Simulation summary

When RbAs (P212121, orthorhombic) is calculated with r2SCAN meta-GGA, the volume is 35.0 Å³/atom. As measured, it has a volume of 34.27 Å³/atom (diffraction).
When NeTe2 (Pmmm, orthorhombic) is calculated with optB86b-vdW, the volume is 32.7 Å³/atom.
We ran r²SCAN+rVV10 on Bi4HgSe7 (C2/m, monoclinic) and found that its volume is 28.5 Å³/atom.
When wurtzite indium arsenide is calculated with r²SCAN+rVV10, the volume is 28.1 Å³/atom. Measurements on InAs (F-43m) find a volume of 27.79 Å³/atom (diffraction).
We ran r2SCAN meta-GGA on CaMn2As2 (P63/mmc, hexagonal) and found that its volume is 21.6 Å³/atom.
When BaIn2PoO6 (R3, rhombohedral) is calculated with HSE06 hybrid DFT, the volume is 14.8 Å³/atom.
When Li2MgSb (Fm-3m) is calculated with r2SCAN meta-GGA, the volume is 19.3 Å³/atom.
When Li2BeZnP2 (P4/nmm, tetragonal) is calculated with r2SCAN meta-GGA, the volume is 14.5 Å³/atom.
When Li6CaCd2O6 (R-3, rhombohedral) is calculated with r2SCAN meta-GGA, the volume is 10.2 Å³/atom.
We ran r2SCAN meta-GGA on ScNi2B2C (scandium nickel borocarbide) (I4/mmm, tetragonal) and found that its volume is 10.0 Å³/atom.
We ran r²SCAN+rVV10 on Ti2O3F (C2/m, monoclinic) and found that its volume is 11.2 Å³/atom.
When Li7Ge2 (Cmmm, orthorhombic) is calculated with r2SCAN meta-GGA, the volume is 15.0 Å³/atom.
We ran r2SCAN meta-GGA on Rb2Cd2SnSb (P4mm, tetragonal) and found that its volume is 34.5 Å³/atom.
When Al4CrO5(OH)5 (Cm, monoclinic) is calculated with r²SCAN+rVV10, the volume is 8.0 Å³/atom.
When Th2Se5 (Pbcn, orthorhombic) is calculated with r2SCAN meta-GGA, the volume is 24.7 Å³/atom. Experiment gives Th2Se5 (Pbcn) a volume of 24.07 Å³/atom (diffraction).
When PbTiS3 (Pnma) is calculated with r2SCAN meta-GGA, the volume is 22.1 Å³/atom.
When LaNi4Sn2 (I4/mcm, tetragonal) is calculated with r2SCAN meta-GGA, the volume is 16.7 Å³/atom.
We ran r²SCAN+rVV10 on Ba2Hg2Zn (Immm, orthorhombic) and found that its volume is 32.2 Å³/atom.
We ran r2SCAN meta-GGA on MoZn9 (R-3m, rhombohedral) and found that its volume is 14.1 Å³/atom.
When TiCoAs2 (P-3m1, trigonal) is calculated with r2SCAN meta-GGA, the volume is 15.6 Å³/atom.
When GaSb (gallium antimonide) (I-4m2, tetragonal) is calculated with r2SCAN meta-GGA, the volume is 23.4 Å³/atom.
We ran r2SCAN meta-GGA on LaIr2Al (R-3m) and found that its volume is 18.3 Å³/atom.
When CaMgCd (P-6m2, hexagonal) is calculated with r2SCAN meta-GGA, the volume is 27.1 Å³/atom.
We ran r2SCAN meta-GGA on CaZn (Pm-3m, cubic) and found that its volume is 24.4 Å³/atom.